{"compound": "rhombohedral Ba3NiO4", "space_group": "R-3c", "method": "r²SCAN", "net magnetic moment [μB per atom]": 0.25}
{"compound": "tetragonal Ta8NiPt3", "space_group": "P422", "method": "PET-OMat-S (machine-learned potential)", "shear modulus (Hill average) [GPa]": 91.91, "Young's modulus (Hill average) [GPa]": 242.5, "highest zone-centre vibration of the computed cell [cm⁻¹]": 290.5, "energy of mixing from Ta2Ni and Ta2Pt in the I4/mcm structure [meV/atom]": 0.603, "Poisson's ratio (Hill average)": 0.319, "longitudinal speed of sound in a polycrystal [km/s]": 4.542}
{"compound": "monoclinic IrSiTe", "space_group": "P2_1/c", "method": "PBEsol", "lowest optical phonon at the zone centre (negative if imaginary) [cm⁻¹]": 89.63}
{"compound": "TaRh2", "system": "slab model of the (001) surface, slab thickness of about 12 Å", "method": "HSE06", "work function [eV]": 4.08}
{"compound": "rhombohedral SrZn3", "space_group": "R-3m", "system": "(11-20) slab, 4.3 Å thick film", "method": "HSE06", "work function [eV]": 3.29}
{"compound": "tetragonal Ti3Bi", "space_group": "I4/mcm", "system": "(1 0 1) slab, 11.8 Å thick film", "method": "LDA", "remark": "doubtful: it includes the strain energy of another functional's geometry", "surface energy [J/m²]": 1.70}
{"compound": "monoclinic CsPdBr3", "space_group": "C2/m", "system": "(0 1 0) slab, 21.4 Å thick film", "method": "PBEsol", "calculated band gap [eV]": 1.31}
{"compound": "Ti2ZrMoSe8", "system": "Sb substituting for Se (SbSe) (next to 1 Mo and 2 Ti) in a sheet, site fraction 1/16", "method": "LDA", "remark": "doubtful", "work function [eV]": 5.46}
{"compound": "monoclinic Pb6S2SeTe3", "space_group": "C2/m", "system": "(0 1 0) slab, 19.7 Å thick film", "method": "HSE06", "ionization potential [eV]": 4.78}
{"compound": "orthorhombic Ba2SrAg", "space_group": "Pnma", "system": "(0 1 0) slab, 16.6 Å thick film", "method": "BLYP", "work function [eV]": 0.26}
{"compound": "Mg2GaAl3O8", "space_group": "R3m", "method": "r²SCAN", "volume [Å³ per atom]": 9.6}
{"compound": "orthorhombic LaYO3", "space_group": "Pnma", "system": "(0 0 1) slab, 8.8 Å thick film", "method": "r²SCAN+D3(BJ)-ATM", "ionization potential [eV]": 5.30}
{"compound": "Zr5Te6", "space_group": "P-3m1", "system": "Y substituting for Zr (site 1 of 4), 1 in 15", "method": "GAM", "density of states within about 0.4 eV of the Fermi level [states/eV per atom]": 0.628}
{"compound": "monoclinic In2Ga2SSe3", "space_group": "Pm", "method": "HSE06+D3(BJ)", "formation energy [eV per atom]": -0.65}
{"compound": "SnGe2SiSe8", "space_group": "P-4", "system": "neutral Si vacancy, 48-atom cell, from the pure elements", "method": "HSE06", "formation energy [eV]": 3.97}
{"compound": "MgCr2O4", "space_group": "I41/amd", "method": "HSE06", "calculated widest gap near the Fermi level [eV]": 4.398, "calculated gap between filled and empty levels [eV]": 4.398, "largest spin moment on one atom [μB]": 2.879, "lab value": "ordered moment 2.08 μB (for Cr, neutron diffraction); MgCr2O4 (Fd-3m): band gap 3.1 eV (nanostructure)"}
{"compound": "Ti2CrPt2CuAl2", "space_group": "P-4m2", "system": "Zr substituting for Ti, 1 in 8", "method": "r²SCAN+SOC", "density of states within about 0.4 eV of the Fermi level [states/eV per atom]": 0.453}
{"compound": "trigonal Zr2O", "space_group": "P-3m1", "system": "(11-20) slab, 4.9 Å thick film", "method": "SevenNet-l3i5 (machine-learned potential)", "surface energy [J/m²]": 0.94}
{"compound": "tetragonal LaRuSn3", "space_group": "I4mm", "system": "(1 0 0) slab, 4.7 Å thick film", "method": "optPBE-vdW", "remark": "doubtful: it includes the strain energy of another functional's geometry", "surface energy [J/m²]": 0.85}
{"compound": "orthorhombic TiMoAl2", "space_group": "Imm2", "method": "r²SCAN", "mean Fermi velocity [10⁵ m/s]": 2.784}
{"compound": "SrNiCuSi", "space_group": "P-6m2", "system": "Ag substituting for Cu, 1 in 8", "method": "HSE06", "remark": "doubtful: it includes the strain energy of another functional's geometry", "substitution energy [eV]": 0.61}
{"compound": "orthorhombic YbMgSi", "space_group": "Pnma", "system": "Cd substituting for Mg (CdMg), site fraction 1/8", "method": "HSE06", "density of states within about 0.4 eV of the Fermi level [states/eV per atom]": 0.121}
{"compound": "rhombohedral Sc2GeS", "space_group": "R-3m", "system": "(10-10) slab, 6.4 Å thick film", "method": "HISS+SOC", "work function [eV]": 3.80}
{"compound": "cubic MnRuNiAl", "space_group": "F-43m", "system": "(1 1 0) slab, 8.2 Å thick film", "method": "r²SCAN", "net magnetic moment [μB per atom]": 1.06}